Q: What does DFT-PBE give for N₂WZr (space group No. 164)?
A: The atomic volume is 11.1 A^3/atom.

Task: estimate the DFT-PBE result for Nb3Sb (space group Pm-3n) (+0.8% uniaxial strain along [001]).
Answer: atomic volume 18.5 A^3/atom
In experiments on unstrained Nb3Sb (Pm-3n), the volume is 18.24 Å³/atom (diffraction).

Q: What does DFT-PBE give for N₈PbSi₅ (space group No. 166) (biaxially strained by +1.5% in the (0001) plane)?
A: The atomic volume is 9.9 A^3/atom.

Task: estimate the DFT-r2SCAN result for InGa3Sb3As (space group P3m1).
Answer: atomic volume 28.7 A^3/atom

Q: What does PET-MAD-S 1.6 (machine-learned potential) give for HfMoN₂ (space group No. 164) (biaxially strained by +2% in the (11-20) plane)?
A: The atomic volume is 11.3 A^3/atom.

Q: What does DFT-PBEsol give for Mg2SSe (space group P3m1)?
A: The atomic volume is 24.3 A^3/atom.

Q: What does PET-MAD-S 1.6 (machine-learned potential) give for C₂Ge₂PbSi₃ (space group No. 35) (uniaxial strain ∥ [001]: -1%)?
A: The atomic volume is 16.9 A^3/atom.

Q: What does MACE-MPA-0 (machine-learned potential) give for ordered Zr₀.₂₅Hf₀.₇₅O₂ (space group No. 115) (at 12 GPa)?
A: The atomic volume is 13.5 A^3/atom.

Q: What does DFT-PBEsol give for ClN₂ScV₂ (space group No. 187)?
A: The atomic volume is 11.9 A^3/atom.

Q: What does DFT-PBEsol give for BaSbPO2 (space group P4/mmm)?
A: The atomic volume is 18.2 A^3/atom.

Q: What does MACE-MPA-0 (machine-learned potential) give for As₅Ga₂In₄P (space group No. 156) (at 4.5 GPa)?
A: The atomic volume is 25.4 A^3/atom.

Task: estimate the DFT (LDA) result for zinc blende cadmium monosulfide.
Answer: atomic volume 23.7 A^3/atom
In experiments on CdS (F-43m), the volume is 24.81 Å³/atom (diffraction).

Q: What does DFT-PBE give for Co₃Cu (space group No. 187)?
A: The atomic volume is 11.1 A^3/atom.

Task: estimate the MACE-MPA-0 (machine-learned potential) result for Mo2N (space group R-3m) (+0.75% uniaxial strain along [0001]).
Answer: atomic volume 11.9 A^3/atom
Experimentally, unstrained Mo2N (I41/amd) has a volume of 11.76 Å³/atom (diffraction).

Q: What does MACE-MPA-0 (machine-learned potential) give for Cu2AlGaO4 (space group P-3m1) (-2% biaxial strain in the (0001) plane)?
A: The atomic volume is 10.5 A^3/atom.

Q: What does revPBE give for Al₆GaP₇ (space group No. 160) (uniaxial strain ∥ [1-100]: +3%)?
A: The atomic volume is 21.6 A^3/atom.